When ordered Ge₁.₅Si₁.₅N₄ (C2) (under uniaxial strain of -1.5% in the [001] direction) is calculated with PBEsol, the a is 9.357 Å, the b lattice parameter is 6.696 Å, the c lattice constant is 6.504 Å, the ρ is 4.681 g/cc, the mean distance to the closest neighbouring atom is 1.766 Å and the minimum distance from N to its nearest neighbors is 1.733 Å.

In experiments on NiSb (hexagonal, P63/mmc), the density is 8.74 g/cm³ (298 K). When nickel monoantimonide (NiSb) (F-43m) is calculated with PBE, the ρ is 6.471 g/cc, the mean distance to the closest neighbouring atom is 2.468 Å, the a is 5.700 Å and the smallest separation between any nickel atom and another atom is 2.468 Å.

We ran r2SCAN on NiPtZr₂ (P4/mmm) (remark: doubtful: it includes the strain energy of another functional's geometry) and found that its E_form is -0.7 eV atom⁻¹.

We ran LAK on B₅N₆Sc (P-6m2) and found that its density of states within about 0.4 eV of the Fermi energy is 0.111 states/eV per atom.

When BaAl2HfO6 (P4/mmm) is calculated with PBEsol, the a is 3.731 Å, the c lattice constant is 7.433 Å, the ρ is 7.475 g/cc, the mean distance to the closest neighbouring atom is 1.991 Å, the minimum distance from Ba to its nearest neighbors is 2.638 Å and the longest center-to-vertex distance in the Ba coordination polyhedron is 2.843 Å.

In the lab, NaNO3 (R-3c) shows a highest zone-centre phonon of 1384 cm⁻¹ (powder, film, micro-Raman). We ran PBEsol on nitratine (NaNO3) (R-3c) (at 2 GPa) (remark: without LO-TO splitting) and found that its highest-frequency Γ mode without LO–TO splitting is 1429 cm⁻¹.

We ran PBE on AlLuPdZn (F-43m) and found that its E_form is -0.6 eV atom⁻¹.

We ran SCAN on Hf₂Si₄TiW (Pmmm) (at p = 12 GPa) and found that its calculated VBM–CBM gap is 0.0 eV.

We ran PBEsol on ordered TiSi₀.₇₅Ge₀.₂₅ (P2/m) (biaxially strained by +2.4% in the (001) plane) and found that its density of states within about 0.2 eV of the Fermi energy is 0.529 states/eV per atom, its ΔE vs. the undeformed cell is 8.081 meV per atom and its average of the two in-plane principal stresses (tension taken as positive) is 3.820 GPa.

When antiperovskite InNSc₃ (Pm-3m) (biaxially strained by +0.5% in the (001) plane) is calculated with PET-OMat-S (machine-learned potential), the ΔE vs. the undeformed cell is 0.626 meV per atom and the average of the two in-plane principal stresses (tension taken as positive) is 1.126 GPa.

We ran PBE on Ga₃Ni₂ (P-3m1) and found that its density of states within about 0.2 eV of the Fermi energy is 0.289 states/eV per atom, its directionally averaged bare plasma frequency is 5.292 eV, its Drude ħω_p (ab-plane component) is 5.684 eV, its Drude plasma frequency for light polarized along c is 4.406 eV, its bulk resistivity × MFP, directional mean is 13.39 10⁻¹⁶ Ω m² and its (ρλ)_ab is 11.78 10⁻¹⁶ Ω m².

When PdPbBi (I4mm) is calculated with PBE+D3(BJ), the E_form is -0.2 eV atom⁻¹.

We ran PBEsol on TiCoAl2 (Pmn21) and found that its E_form is -0.4 eV atom⁻¹.

We ran PBEsol on ordered RbMg₀.₅Zn₀.₅F₃ (P4/mmm) (biaxially strained by +0.75% in the (001) plane) and found that its strain along the (001) plane normal is -0.573 %.

We ran revPBE on B2 AlRu and found that its density of states within about 0.2 eV of the Fermi energy is 0.831 states/eV per atom and its mean carrier speed at the Fermi energy is 5.335 10⁵ m/s.

We ran PBE on ordered Ta₀.₅Nb₀.₅C (P-6m2) (biaxially strained by +1.6% in the (0001) plane) and found that its strain along the (0001) plane normal is -0.515 %.

When a sheet of MoReTe₄ is calculated with SevenNet-0 (machine-learned potential) (remark: doubtful: it relaxed to a cell whose proportions differ from the given one's by over 8%), the E_form is -0.2 eV atom⁻¹.

We ran PBEsol on Hf₂O₈SiZr (Amm2) and found that its electron band mass is 1.18 m₀.

When ordered LaRu₃Si₀.₅Ge₁.₅ (P-6m2) is calculated with PBE, the volume is 18 Å³ per atom.

We ran RPBE on cadmium germanium nitride (CdGeN₂) (P3m1) and found that its volume is 14 Å³ per atom.

We ran PBE on CaCdO₂ (P4/mmm) and found that its E_form is -1.7 eV atom⁻¹.

When F₆TiTl₃ (Fm-3m) is calculated with LDA, the density of states within about 0.2 eV of the Fermi energy is 0.749 states/eV per atom, the spin polarisation near the Fermi level is 70.04 % and the maximum site-projected spin moment is 0.371 μB.

We ran r2SCAN on hexagonal tungsten monocarbide (shear strain of +1.2% between the [1-100] and [11-20] directions) and found that its density of states within about 0.2 eV of the Fermi energy is 0.131 states/eV per atom, its ΔE vs. the undeformed cell is 1.150 meV per atom and its shearing stress is 2.950 GPa.

In the lab, GaAlO3 (alloy, R-3c) shows a band gap of 6.45 eV (film, XPS energy-loss onset). We ran TPSS on GaAlO3 (R3m) (-1% biaxial strain in the (0001) plane) and found that its calculated VBM–CBM gap is 2.8 eV.